Simulation summary

When TaGdO4 (space group P2/c) is calculated with PET-OMat-S (machine-learned potential), the cell volume per atom is 13.0 Å3/atom. Measurements on it find a volume of 12.61 Å³/atom (diffraction).